## B₃AlNAs₂P (Amm2)
MGGAC results
conduction-band effective mass: 0.33 m₀

## Pb₇S₂Te₅ (P1̄), point defect In_Pb (next to 3 S and 3 Te), 1 in 14
r2SCAN results
a-axis lattice constant: 4.492 angstrom
b: 10.05 angstrom
lattice parameter c: 11.00 angstrom
mean distance between the dopant and its 6 nearest neighbours: 3.037 angstrom
atomic volume change ΔΩ/Ω_0: -0.968 %

## Ca2RhGeSn (C2/m), (010) surface, 6.6 Å film
r²SCAN+D3(BJ) results
electronic density of states near the Fermi level (within about 0.2 eV): 0.579 states/eV per atom

## Mg-La-Y compound MgLa₂Y (P4mm), (110) face, 10.4 Å film
MS-B86bl results
WF: 2.9 eV

## Mo₄AlS₈ (molybdenum aluminum sulfide) (I4̄m2), (001) face, 4.8 Å film
LDA results
remark: doubtful: it includes the strain energy of another functional's geometry
γ_surf: 0.7 J/m²

## (100) scandium tantalate surface (Pmn2₁), 7.8 Å film
mTASK results
calculated min. direct gap: 6.114 eV

## Y-Fe-Ga compound Y₂FeGa₆ (Fm3̄m)
r2SCAN results
elastic stiffness coefficient c44: 21.12 GPa
maximum local spin moment: 2.398 Bohr magnetons
Poisson's ratio (Voigt–Reuss–Hill average): 0.316
isotropic aggregate V_P: 4.501 km/s
aggregate shear-wave velocity V_S: 2.335 km/s
Debye temperature from elastic constants: 296.5 K

## ZrGe₂N₄ (Cc), point defect Sn_Zr, 1 in 4
LDA results
calculated largest gap near E_F: 1.287 eV
calculated HOMO-LUMO energy gap ΔE_HL: 1.287 eV

## Ta-Nb-Rh compound Ta₃Nb₄Rh (P4/mmm), (110) face, 9.2 Å film
r2SCAN results
electronic density of states near the Fermi level (within about 0.2 eV): 1.120 states/eV per atom

## HfCoGe (hafnium cobalt germanide) (Pnma), (001) face, 3.6 Å film
vdW-DF-C09 results
WF: 3.5 eV

## Ti-Nb-Sn compound Ti₂NbSn (Cmcm)
PET-OMat-S (machine-learned potential) results
bulk elastic modulus: 123 GPa

## Ga3AlPAs3 (Pc), Sn substituting for Al, 1 in 4
PBEsol results
calculated HOMO-LUMO energy gap ΔE_HL: 0.000 eV

## BaAu2AgGa (I-4m2)
r2SCAN results
electronic density of states near the Fermi level (within about 0.2 eV): 0.388 states/eV per atom

## SrMgIrO₆ (strontium magnesium iridium oxide) (P312), (112̄0) face, 5.2 Å film
HSE06 results
calculated E_g: 0.0 eV

## CeCu2In (Fm-3m), (110) surface, 4.7 Å film
PBEsol results
WF: 3.0 eV

## β-calcium nitride, point defect Ag_Ca, 1 in 18
r2SCAN results
ΔE_sub: 3.2 eV

## TaMoW2B2 (Cmmm)
HSE06 results
calculated E_g: 0.0 eV

## Ca-Rh-Zn compound Ca₂RhZn₃ (R3̄m), point defect V_Zn⁰, 24-atom cell
MS2 results
electronic density of states near the Fermi level (within about 0.4 eV): 0.552 states/eV per atom

## (112̄0) Na₂TiTeO₆ surface (R3̄), 8.1 Å film
LDA results
VBM depth below vacuum: 6.9 eV

## Sc₆Sn₂N (scandium tin nitride) (Fm3̄m)
r²SCAN+SOC results
electronic density of states near the Fermi level (within about 0.4 eV): 1.031 states/eV per atom

## Pt₅SnSb (platinum tin antimonide) (P4/mmm), point defect Cd_Sb, 1 in 4
r2SCAN results
a-axis lattice constant: 4.029 angstrom
lattice parameter c: 7.568 angstrom
mean distance between the dopant and its 8 nearest neighbours: 2.722 angstrom
atomic volume change ΔΩ/Ω_0: -0.228 %

## Sr-Au-Ga compound SrAu₃Ga (P4/nmm)
r2SCAN results
remark: doubtful: two programs disagree under PBEsol
n(193 nm): 1.228

## Au2CuIn2Sn (R3m), neutral Cu-on-Au antisite (next to 1 Cu, 4 In and 3 Sn), 24-atom cell, from the pure elements
r2SCAN results
energy of formation: 0.6 eV

## GaPSSe₃ (P1), point defect Te_S, 1 in 6
HSE06 results
calculated largest gap near E_F: 2.372 eV
calculated HOMO-LUMO energy gap ΔE_HL: 2.372 eV

## SrPb₃Ti₂O₈ (strontium lead titanium oxide) (Amm2)
r²SCAN-L results
direction-averaged hole mass m_h (harmonic mean): 0.473 m₀

## BaPd₂S₄ (barium palladium sulfide) (P2₁/m)
r²SCANh results
calculated largest gap near E_F: 1.731 eV
calculated HOMO-LUMO energy gap ΔE_HL: 1.731 eV

## ordered HgSe₀.₅Te₀.₅ (Fdd2)
r2SCAN results
a-axis lattice constant: 9.038 angstrom
b: 9.040 angstrom
lattice parameter c: 12.74 angstrom
density: 7.755 g cm⁻³
mean NN distance: 2.731 angstrom
mean separation ⟨d⟩ between selenium and its 4 closest neighbors: 2.698 angstrom

## W-Mo-Ni compound W₂Mo₂Ni (P1)
EAM (force field) results
cell volume per atom: 15 Å³ per atom

## (010) Cd₄HgSe₂Te₃ surface (R3m), 9.0 Å film
HSE06 results
γ_surf: 0.2 J/m²

## Ti3Ir (Immm)
HSE03 results
calculated E_g: 0.0 eV
measured: Ti3Ir (Pm-3n): band gap = 0 eV (a metal, no gap)

## Zr3AlC2 MAX phase (P63/mmc), Si substituting for C, 1 in 16
PBEsol results
electronic density of states near the Fermi level (within about 0.4 eV): 0.324 states/eV per atom

## Zn₃Cd₅SeTe₇ (Pmm2)
mBJ results
direction-averaged hole mass m_h (harmonic mean): 0.339 m₀
median optical excitation energy: 5.088 eV